Task: estimate the LDA result for Ti3AlB (Pm-3m).
Answer: average DOS within approximately ±0.2 eV of the Fermi level 0.585 states/eV per atom

Q: What does PBE give for AgSn (P4/mmm)?
A: The average DOS within approximately ±0.2 eV of the Fermi level is 0.386 states/eV per atom and the ⟨vF⟩ is 11.50 10⁵ m/s.

As measured, YNi3 (R-3m) has an ordered moment of 0.057 μB (for Ni, neutron diffraction).
Q: What does AM05 give for YNi3 (Pm-3m)?
A: The average DOS within approximately ±0.2 eV of the Fermi level is 0.978 states/eV per atom, the ⟨vF⟩ is 2.243 10⁵ m/s and the maximum atom-resolved spin moment is 0.194 μ_B.

Q: What does PBEsol give for PtNiGe2 (Pmn21)?
A: The average DOS within approximately ±0.2 eV of the Fermi level is 0.297 states/eV per atom.